First-principles data

Within DFT-r2SCAN, aluminium vanadate (P-1) is found to have an atomic volume of 11.8 Å^3/atom.
Within DFT-HSE06, HP-bismuth(III) oxide (P31c) is found to have an atomic volume of 16.3 Å^3/atom. Experimentally, Bi2O3 (P-421c) has a volume of 16.91 Å³/atom (diffraction).
Within r2SCAN+U, α-Ni2P2O7 (P21/c) is found to have an atomic volume of 10.8 Å^3/atom.
BaSr3Sn4O12 (Pm) was studied in DFT-r2SCAN, where its atomic volume equals 13.5 Å^3/atom.
SiAs2Te4 (R-3m) was studied in HSE06+D3, where its atomic volume equals 25.2 Å^3/atom.
Within r2SCAN+rVV10, TlLuTe2 (R-3m) is found to have an atomic volume of 33.0 Å^3/atom.
Within DFT-r2SCAN, Ti2NbSn (Cmcm) is found to have an atomic volume of 18.0 Å^3/atom.
CaNb4VO12 (P1) was studied in r2SCAN+U, where its atomic volume equals 12.8 Å^3/atom.